Calculated properties

Within DFT (PBEsol), Si₂CGe (#8) (-1.2% (010) biaxial strain) is found to have a density of states within about 0.4 eV of the Fermi energy of 0.167 states/eV per atom and a mean in-plane stress (negative in compression) of -2.816 GPa. Within DFT (r2SCAN), cobalt nickel silicide (Co₄NiSi₁₀) (#71) (+1.6% (001) biaxial strain) is found to have a distance from cobalt to the furthest atom in its first coordination sphere of 2.328 Å and an ε⊥ (normal to the (001) plane) of -1.428 %. Within PBE+D4, indium gallium aluminum nitride (In₂GaAl₃N₆) (#8) (-1.2% (001) biaxial strain) (remark: doubtful) is found to have a hole effective mass mh* harmonically averaged over directions of 1.096 m_0. Within HSE06@PBE, zirconium tetrachloride (#13) (ε = +2.4% along [100], all other strain components zero) is found to have a calculated energy band gap of 5.21 eV. Within DFT (PBE), Ga₂Al₂PN₃ (#38) (Ama2-type ordering) is found to have a calculated density of 4.138 g/cc, an average nearest-neighbor distance of 1.999 Å, an a of 3.357 Å, a cell length b of 6.714 Å and a unit-cell parameter c of 9.487 Å. Within DFT (PBEsol), silver bismuth gallium oxide (Ag₂BiGaO₄) (#164) is found to have an atomic volume of 14.6 Å^3/atom. Within DFT (PBEsol), Lu₄TiO₄Se₄ (#12) is found to have an atomic volume of 17.8 Å^3/atom. BaAl2HfO6 (R32) (at 3 GPa) was studied in HSE06@PBE, where its calculated energy band gap equals 4.99 eV. ordered In₀.₅Ga₀.₅Sb (#156) (+4.5% shear deformation between [112̄0] and [11̄00]) was studied in DFT (r2SCAN), where its lowest optical phonon frequency at Γ (imaginary shown as negative) equals 33.88 cm-1. Within DFT (PBEsol), tin dioxide (#180) is found to have an atomic volume of 22.6 Å^3/atom. Measurements on SnO2 (P42/mnm) find a volume of 11.97 Å³/atom (diffraction). Within DFT (PBE), Ge13Si3 (Cm) is found to have a shortest Si nearest-neighbour distance of 2.432 Å and a distance from silicon to the furthest atom in its first coordination sphere of 2.459 Å. tungsten aluminum nitride (WAl₃N₄) (#187) (at the lattice parameters of WMo₃N₄) was studied in MS2, where its density of states within about 0.2 eV of the Fermi energy equals 0.404 states/eV per atom. Within MACE-MPA-0 (machine-learned potential), TiTaRuCo₅ intermetallic (#25) (+2% (100) biaxial strain) is found to have an atomic volume of 12.6 Å^3/atom. lithium cobalt manganese nitride (Li₆CoMnN₄) (#23) (-1.5% (001) biaxial strain) was studied in DFT (PBEsol) (remark: doubtful), where its density of states within about 0.4 eV of the Fermi energy equals 0.389 states/eV per atom, its total energy per atom referenced to zero strain equals 4.564 meV/atom and its mean in-plane stress (negative in compression) equals -5.345 GPa. tantalum tungsten molybdenum arsenide (TaWMo₂As₄) (#25) was studied in DFT (PBE), where its calculated density equals 10.66 g/cc, its average nearest-neighbor distance equals 2.572 Å, its a equals 3.367 Å, its cell length b equals 6.785 Å, its unit-cell parameter c equals 11.68 Å and its average distance from the As site to its 6 nearest neighbors equals 2.581 Å. Within rVV10, zirconium platinum sulfide (ZrPtS₄) (#10) is found to have an E_form of -0.99 eV/atom.